Calculated properties

Formula, Space group, System, lab value, Theory, Remark, Result
PrLa3Co8P8, "P4/mmm, no. 123", -, -, GGA-PBE, -, lattice constant a 3.770 Å; lattice constant c 22.37 Å
HfTiCl8, P2, +3% uniaxial strain along [001], -, vdW-DF-cx, -, calculated band gap 2.31 eV
MoAl2, Fm-3m, -, -, EAM (force field), -, volume 21.2 Å³ per atom
2H-lead(II) iodide, -, -, volume 41.79 Å³/atom (diffraction), r²SCAN+D3(BJ), -, volume 42.9 Å³ per atom
RhCo3, "P21/m, no. 11", "biaxial ε∥ = -3%, (100) plane", -, SevenNet-l3i5 (machine-learned potential), -, "energy relative to the unstrained cell 13.40 meV/atom; mean in-plane stress, positive in tension -5.834 GPa"
InAl3O6, "Cm, no. 8", lattice fixed to that of InGa3O6, -, GGA-PBEsol, -, calculated band gap 1.75 eV
TaPt2S4Se2, "P-3m1, no. 164", -, -, optB88-vdW, -, density of states within about 0.2 eV of the Fermi level 0.325 states/eV per atom
KLaTi2O6, "Amm2, no. 38", -, -, SevenNet-0 (machine-learned potential), without LO-TO splitting, highest zone-center phonon 688 cm⁻¹
GaScAl2O6, "R3, no. 146", "+2% biaxial strain in (0001), no Poisson relaxation", -, GGA-PBEsol, -, mean distance to the nearest neighbour 1.928 Å; shortest distance from Al to its first shell of neighbours 1.893 Å; longest distance from Al to its first shell of neighbours 2.016 Å
TiGeN2O, "Cc, no. 9", under +2.25% shear between [001] and [100], -, GGA-PBE, -, hole mass (harmonic mean over directions) 1.972 m_e; energy relative to the unstrained cell 0.606 meV/atom; shear stress 0.548 GPa
KAlZr2O6, "P4/mmm, no. 123", -, -, SCAN, doubtful, hole mass (harmonic mean over directions) 1.928 m_e
Ge2Si3C3Sn2, "R3m, no. 160", -, -, PET-OMat-S (machine-learned potential), -, shear modulus (Hill average) 59.40 GPa; Young's modulus (Hill average) 148.6 GPa; elastic constant C11 174.8 GPa; elastic constant C12 56.82 GPa; elastic constant C13 50.33 GPa; elastic constant C33 234.7 GPa
Al3PAsSb, "P3m1, no. 156", -, -, GGA-PBE, -, volume 25.0 Å³ per atom
SrCaTi2O6, "P4/mmm, no. 123", -, -, SevenNet-l3i5 (machine-learned potential), -, formation energy -3.11 eV per atom
B1 yttrium monoselenide, -, -, volume 23.19 Å³/atom (diffraction), vdW-DF2, -, volume 26.1 Å³ per atom
Ba2FeNbO6 (barium iron niobate), "P4/mmm, no. 123", -, -, GGA-PBEsol, not the ground state; without LO-TO splitting, highest zone-center phonon 601 cm⁻¹
Zr2Si3C5, "R3m, no. 160", -, -, revTPSS, -, hole mass (harmonic mean over directions) 1.607 m_e
In2SeS, "P-6m2, no. 187", -, -, PBE+D3(BJ), -, lowest optical phonon at the zone centre (negative if imaginary) 19.48 cm⁻¹
Ge2STe, "Pm, no. 6", "biaxial ε∥ = +1%, (001) plane", -, MACE-MPA-0 (machine-learned potential), -, volume 25.6 Å³ per atom
Li2NbAsO6, "R3, no. 146", -, -, SevenNet-l3i5 (machine-learned potential), -, formation energy -1.96 eV per atom
AlN, Fm-3m, -, -, WC, -, energy relative to the wurtzite structure 84.81 meV/atom
GaBP2, P3m1, +0.8% biaxial strain in the (0001) plane, -, GGA-PBEsol, -, lowest optical phonon at the zone centre (negative if imaginary) 115.7 cm⁻¹
PbSrTi2O6, Pmm2, on the lattice of PbSrHf2O6, -, r2SCAN meta-GGA, doubtful, electron effective mass 0.99 electron masses
Sr3Mn2SbO8, "Pmm2, no. 25", -, -, PBE+U, -, lattice constant a 3.864 Å; lattice constant b 12.66 Å; lattice constant c 3.901 Å
Cd2ZnS3, "P3m1, no. 156", -, -, MACE-MPA-0 (machine-learned potential), -, volume 24.2 Å³ per atom
SnGe, P-3m1, -, -, PET-MAD-S 1.6 (machine-learned potential), -, formation energy 0.03 eV per atom
GaAlO3, "R3c, no. 161", -, "GaAlO3 (alloy, R-3c): band gap 6.45 eV (film, XPS energy-loss onset)", HSE06@PBE, -, calculated smallest direct gap 5.389 eV
ScInGa2O6, P-3m1, -2% biaxial strain in the (0001) plane, -, GGA-PBEsol, -, strain normal to the (0001) plane 2.007 %
CeLaCo2Si2, P4mm, -1% biaxial strain in the (001) plane, -, GGA-PBE, -, density of states within about 0.2 eV of the Fermi level 1.432 states/eV per atom; spin polarisation near the Fermi level 78.71 %; largest spin moment on one atom 0.432 μB
CrI3 (chromium triiodide), -, freestanding sheet, -, SCAN, doubtful: it includes the strain energy of another functional's geometry, formation energy -0.84 eV per atom
Bi2ZrWO8, C2, -, -, GGA-PBEsol, -, shortest distance from Zr to its first shell of neighbours 2.002 Å; longest distance from Zr to its first shell of neighbours 2.275 Å
TbErFe2O6, "P1, no. 1", -, -, PBE+U, -, lattice constant a 6.120 Å; lattice constant b 6.121 Å; lattice constant c 11.80 Å